At the SevenNet-l3i5 (machine-learned potential) level, orthorhombic TaAl3 (space group Imm2, no. 44) shows a volume of 16.4 Å³ per atom. As measured, TaAl3 (I4/mmm) has a volume of 15.75 Å³/atom (293 K, diffraction).
At the PET-OMat-S (machine-learned potential) level, tetragonal PdNiAl4 (space group P4/mmm, no. 123) shows a lowest optical phonon at the zone centre (negative if imaginary) of 101.2 cm⁻¹.
According to PET-OMat-S (machine-learned potential), ScGaAl2N4 (space group P3m1) has an elastic constant C44 of 66.83 GPa, a Poisson's ratio (Hill average) of 0.282, a longitudinal speed of sound in a polycrystal of 8.463 km/s, a transverse speed of sound in a polycrystal of 4.662 km/s and an elastic Debye temperature of 677.9 K.
At the revTPSS level, rutile-type RuO2 ((001) biaxial strain, ε = -3.6%) shows a computed band gap of 0.00 eV. As measured, unstrained RuO2 (rutile, P42/mnm) has a band gap of 0 eV (metallic, no gap).
According to PBE+D3(BJ), trigonal Hf2ZrSSe5 (space group P3m1, no. 156) has a lattice constant a of 3.706 Å, a lattice constant c of 18.03 Å, a density of 6.775 g/cm³, a mean distance to the nearest neighbour of 2.644 Å, a shortest distance from Se to its first shell of neighbours of 2.664 Å and a longest distance from Se to its first shell of neighbours of 2.696 Å.
At the HSE06@PBE level, rhombohedral GaBAs2 (space group R3m, no. 160) shows a computed band gap of 0.84 eV.
According to GW (G0W0@PBE), trigonal Ga2AlAs3 (space group P3m1, no. 156) has a computed smallest direct gap of 1.238 eV.
According to WC, V6SiAs (space group Pm-3) has a density of states within about 0.2 eV of the Fermi level of 1.040 states/eV per atom.